DFT results

Crystal	Space group	Case	experimental value	Method	Remark	Result
Y2SSe2	Immm	-1.5% biaxial strain in the (100) plane	-	DD-r²SCANH	-	theoretical energy band gap 2.24 eV
AgFeBa₂O₆	Fm3̄m	-	-	HSE06	not the ground state	mean atomic volume 13.0 Å³/atom
WTiS₃Se	P3m1	-	-	r²SCAN+D3(BJ)	-	lowest zone-center optical phonon frequency (negative if imaginary) 28.78 cm⁻¹
Ag2AlBSe4	I-4	-	-	PBEsol	-	mean atomic volume 21.3 Å³/atom
Na2MgHgF6	R3	+1% uniaxial strain along [1-100]	-	LDA	-	mean atomic volume 12.7 Å³/atom
CsCl-type AlRu	-	uniaxial strain ε = -3.6% along [001]	unstrained AlRu (Pm-3m): band gap 0 eV (metallic, no gap)	HSE06	-	theoretical energy band gap 0.00 eV
NbTa₂Mo₃C₆	P3̄m1	-	-	PBEsol	without LO-TO splitting	highest optical phonon frequency at Γ 680 cm⁻¹
Pt3CuAl2	P3m1	+1.2% biaxial strain in the (0001) plane	-	rMS-RPBEl	-	electronic density of states near the Fermi level (within about 0.2 eV) 0.487 states/eV per atom; strain-induced change in total energy 3.456 meV/atom; mean in-plane stress σ_∥ (positive = tensile) 3.192 GPa
AlZnLiSc	F4̄3m	-	-	HSE06	-	mean atomic volume 16.2 Å³/atom
Hf2Te5Se	Pm	-	-	r²SCAN+D3(BJ)	-	electronic density of states near the Fermi level (within about 0.4 eV) 0.239 states/eV per atom; highest zone-center phonon frequency of the computed cell 211.0 cm⁻¹; excess enthalpy over a mechanical mixture of P21/m HfSe₃ and P21/m HfTe₃ 10.09 meV/atom
AlCd₂LiS₄	I4̄2m	-	-	PBEsol	without LO-TO splitting	highest optical phonon frequency at Γ 430 cm⁻¹
NiCo₃Rh₂Ti₂	Fmmm	-	-	HISS	-	electronic density of states near the Fermi level (within about 0.4 eV) 0.319 states/eV per atom
InPO₄	Cmmm	+5.4% shear deformation between [010] and [100]	unstrained InPO4 (orthorhombic, Cmcm): band gap 4.5 eV	M06	-	theoretical energy band gap 3.68 eV
HfSSe	P3m1	under 0.5 GPa pressure	-	r²SCAN+D3(BJ)	-	theoretical energy band gap 0.63 eV
Li3Sb	Fm-3m	+2% biaxial strain in the (001) plane	unstrained Li3Sb (Fm-3m): volume 17.64 Å³/atom (diffraction)	SevenNet-0 (machine-learned potential)	-	mean atomic volume 17.7 Å³/atom
SnHfO₄	Cmmm	-4.5% biaxial strain in (001), no Poisson relaxation	-	HSE06+BSE	-	index of refraction at 589 nm (excitons included) 2.036
Cd4S2SeTe	R3m	+1.5% uniaxial strain along [1-100]	-	BEEF-vdW	-	strain-induced change in total energy 0.659 meV/atom; uniaxial stress σ (positive in tension) 0.593 GPa
BaSrCa2O2S2	P3m1	-	-	HSE06	-	theoretical min. direct gap 4.307 eV
AuFeF₆	R3̄	+1.6% biaxial strain in (101̄0), no Poisson relaxation	-	PBEsol	-	theoretical energy band gap 0.21 eV
MnNb₄	I4/m	(001) plane strained biaxially by +3%	-	HISS	-	lowest zone-center optical phonon frequency (negative if imaginary) 151.4 cm⁻¹
Sn₂GePb₅	Cmm2	(001) plane strained biaxially by +3%	-	HSE03	-	mean atomic volume 38.7 Å³/atom
RuLaGe₃	I4mm	-	-	BEEF-vdW	-	electronic density of states near the Fermi level (within about 0.2 eV) 0.424 states/eV per atom
La2O2S	Pnnm	-	La2O2S (P-3m1): volume 19.70 Å³/atom (diffraction)	MACE-MPA-0 (machine-learned potential)	doubtful	mean atomic volume 19.5 Å³/atom
Ba3In2As3P	C2	-	-	GLLB-SC	-	theoretical min. direct gap 1.907 eV